CuIn₅O₈ [F4̄3m] was studied in DFT (PBE), where its DOS within ~0.4 eV of EF equals 0.220 states/eV per atom.
Within PBEsol+U, the (111) surface plane of dicopper oxide (Cu₂O) [Pn3̄m] (4.9 Å film) is found to have a calculated direct gap Eg,dir of 1.126 eV. Measurements on bulk Cu2O (Pn-3m) find a band gap of 2.02 eV.
the Ge₂N₂O(010) surface [Cc] (10.8 Å film) was studied in HSE06@PBE, where its E_vac − E_VBM equals 7.54 eV.
Neutral V_Hf in ordered Hf₀.₅Zr₀.₅STe [P3m1] (24-atom cell, from the pure elements) was studied in r2SCAN+D3(BJ), where its formation energy equals 5.15 eV.
the ordered Ga₀.₅Al₀.₅P₀.₅Sb₀.₅(112̄0) surface [R3m] (8.2 Å film) was studied in DFT (PBEsol), where its E_vac − E_CBM equals 4.21 eV.
A two-dimensional (2D) nanosheet of ordered GeS₀.₅Se₀.₅ [P2₁/m] (2 layers) was studied in optB88-vdW, where its calculated direct gap Eg,dir equals 1.224 eV. In experiments on bulk GeS0.5Se0.5 (alloy, Pnma), the smallest direct gap is 1.38 eV (polarised absorption and photoreflectance).
Within WC, a (010)-cut slab of Cu₅Ni (about 11 Å thick) is found to have a DOS within ~0.2 eV of EF of 0.414 states/eV per atom.
Within DFT (PBEsol), Cd_Au in aurous sulfide (Au₂S) [Pn3̄m] (1 in 16) (remark: doubtful: the cells may differ in a second way, such as a distortion that only some of them made, so their differences needn't come from the stated change) is found to have a unit-cell edge length a of 5.278 Å, an average distance from the dopant site to its 2 nearest neighbors of 2.675 Å and a volume change per atom of -6.189 %.